At the DFT-LDA level, Nb4AlC3 [P63/mmc] (remark: doubtful: it includes the strain energy of another functional's geometry) shows a formation energy from the elements of -0.65 eV atom⁻¹. At the MACE-MPA-0+D3(BJ) (machine-learned potential) level, HfO9Pb3Ti2 [Cmmm, orthorhombic] (at p = 8 GPa) shows a cell volume per atom of 12.4 Å³/atom. According to MACE-MPA-0 (machine-learned potential), NbO5Ta [P1, triclinic] (ordered P1 structure with 33% unlike-atom pairs) has a cell volume per atom of 14.5 Å³/atom. At the GGA-PBE level, Fe3HoTl2 [P6/mmm, hexagonal] shows a unit-cell parameter a of 9.361 Å and a c of 4.462 Å. According to PBE+D3(BJ), BiSbSeTe2 [Cm, monoclinic] has a formation energy from the elements of -0.17 eV atom⁻¹. At the HSE06@PBE level, ordered Sn0.2Si0.8C [P3m1, trigonal] shows a calculated smallest valence-to-conduction band gap at the same k-point of 3.513 eV. According to GFN1-xTB (tight binding), fluorite-type CoSi2 [Fm-3m, cubic] (-3% (001) biaxial strain) has a cell volume per atom of 13.5 Å³/atom. In experiments on unstrained CoSi2 (Fm-3m), the volume is 12.87 Å³/atom (diffraction). According to GGA-PBE, theta-Al2O3 [C2/m, monoclinic] has a calculated smallest valence-to-conduction band gap at the same k-point of 4.958 eV. Measurements on Al2O3 (hR10, R-3c) find a band gap of 8.7 eV (ceramic, >99% purity).